Compound & Space group & Case & Functional & Remark & Result & experiment \\
\hline
La$_2$ScIn$_9$ & P$\bar{3}$m1, No. 164 & biaxial ε$_∥$ = +2%, (0001) plane & WC & - & D(E) averaged from about 0.4 eV below to about 0.4 eV above E$_F$ 0.498 states/eV per atom & - \\
VSnAs2Cl2 & P2/m & - & HSEsol & - & largest on-site spin moment 1.428 μ_B & - \\
NiAg2 & Immm & - & r²SCAN & doubtful: it includes the strain energy of another functional's geometry & heat of formation 0.26 eV/atom & - \\
BaSrSnZrO$_6$ & Pmmm, No. 47 & - & LDA & - & calculated bandgap energy 3.55 eV & - \\
Co$_3$Bi$_2$P$_2$ & C2/m, No. 12 & - & PBE & - & D(E) averaged from about 0.4 eV below to about 0.4 eV above E$_F$ 0.870 states/eV per atom & - \\
Sr$_3$FeWO$_7$ & I4mm, No. 107 & shear strain of +5.4% between the [001] and [110] directions & PBE & - & largest on-site spin moment 3.307 μ_B; ΔE vs. the undeformed cell 6.450 meV per atom; shear stress component 2.760 GPa & - \\
Mg2PtPd & Fm-3m & +1% uniaxial strain along [111] & rSCAN & - & atomic volume 15.6 Å³/atom & - \\
YBi2O4Cl & P4/mmm & +1.5% uniaxial strain along [001] & HSE06@PBE & - & calculated bandgap energy 2.50 eV & YBi2O4Cl (P4/mmm): optical gap = 2.5 eV (from a Tauc plot that assumes an indirect gap, at an unstated temperature, by diffuse reflectance, on a powder) \\
HfWTe$_8$ & P422, No. 89 & biaxial ε$_∥$ = -2.25%, (001) plane & PBE & - & D(E) averaged from about 0.2 eV below to about 0.2 eV above E$_F$ 0.288 states/eV per atom; ΔE vs. the undeformed cell 9.334 meV per atom; avg. in-plane stress (+ = tension) -2.323 GPa & - \\
InGa$_5$P$_2$As$_4$ & Pm, No. 6 & - & PET-OMAD-S (machine-learned potential) & - & Debye temperature derived from elastic moduli 313.1 K & - \\
AuCu3-type ThSn3 & Pm-3m & - & optB86b-vdW & - & atomic volume 26.4 Å³/atom & volume = 26.31 Å³/atom (diffraction) \\
InGaO$_3$ & Cm, No. 8 & biaxial ε$_∥$ = +3%, (100) plane & MACE-MPA-0 (machine-learned potential) & - & ΔE vs. the undeformed cell 10.99 meV per atom; avg. in-plane stress (+ = tension) 4.426 GPa & - \\
NaTaN2 & R-3m & +3% biaxial strain in the (0001) plane & HSE06@PBE & - & calculated minimum direct energy gap 3.041 eV & - \\
TaNbRu6 & P4/mmm & -1.5% biaxial strain in the (100) plane & PBEsol & - & atomic volume 14.1 Å³/atom & - \\
La$_2$YAlO$_6$ & Pm, No. 6 & - & PBE & - & compression modulus 90 GPa & - \\
β-SnS & Cmcm & +2.4% uniaxial strain along [001], other dimensions held & rev-vdW-DF2 & - & mean NN distance 2.597 Å; minimum first-shell coordination distance d$_{min}$ of S 2.597 Å; d$_{max}$ from S to its first coordination shell 2.940 Å & - \\